CuGaSiO4 (space group Cc, monoclinic), under biaxial strain of -0.5% in the (001) plane
functional: GGA-PBE
cell volume per atom: 11.7 Å³ per atom

ZrFe6Ge6 (space group P6/mmm, hexagonal), under biaxial strain of +1.2% in the (11-20) plane
functional: GGA-PBEsol
cell volume per atom: 13.2 Å³ per atom
experiment: unstrained ZrFe6Ge6 (P6/mmm): volume 13.59 Å³/atom (diffraction)